Q: What does r²SCAN give for Bi at the Al position (site 1 of 7) in MoAl4 [Cm] (8.33% Bi)?
A: The lattice constant a is 5.339 angstrom, the unit cell dimension b is 17.95 angstrom, the c lattice constant is 5.269 angstrom, the mean distance between the dopant and its 13 nearest neighbours is 3.013 angstrom and the change in average atomic volume is 4.446 %.

Task: estimate the MACE-MPA-0 (machine-learned potential) result for neutral V_Ti in Ti₂ZnAl₃ [P6₃/mmc] (36-atom cell, from the pure elements).
Answer: E_f 2.31 eV

Q: What does r²SCAN give for neutral V_Cr (site 2 of 3) in pseudo-hollandite TlCr₅S₈ (28-atom cell) (remark: not the ground state)?
A: The average outward breathing displacement of the defect's nearest neighbours is 0.060 angstrom and the maximum host-atom displacement is 0.644 angstrom.

Task: estimate the GGA-PBEsol result for Li_Zn in ScHfRhZn [P4mm] (1 in 8).
Answer: density of states within about 0.4 eV of the Fermi energy 0.723 states/eV per atom

Task: estimate the GGA-PBEsol result for Nb8Ni3Pt [C2/m].
Answer: density of states within about 0.4 eV of the Fermi energy 0.826 states/eV per atom, shear modulus (VRH average) 70.21 GPa, E_VRH 189.0 GPa, ω_max(Γ) of the simulation cell 260.8 1/cm, ΔH_mix relative to Nb₂Pt (Fmmm) and Nb₂Ni (Fmmm) 0.462 meV per atom and Poisson's ratio (Voigt–Reuss–Hill average) 0.346

Task: estimate the r²SCAN result for Zr₂PbO₂ [I4/mmm].
Answer: formation enthalpy -2.29 eV/atom

Q: What does r²SCAN+SOC give for Sb_As (site 2 of 2) in In₈N₃As₅ [I4̄m2] (1 in 10)?
A: The density of states within about 0.4 eV of the Fermi energy is 0.189 states/eV per atom.

Q: What does r²SCAN give for SiC [P4₂/mnm]?
A: The bulk modulus K is 213 GPa.
Experimentally, SiC (zinc blende (3C, beta), F-43m) has a bulk modulus of 225 GPa (quoted earlier experiment).